How well do first-principles methods describe C6H14ClGdN10O7 (P-1)?

Volume. In the lab it is 10.39 Å³/atom (291 K, diffraction). Calculations give 9.79 Å³/atom with r2SCAN+rVV10.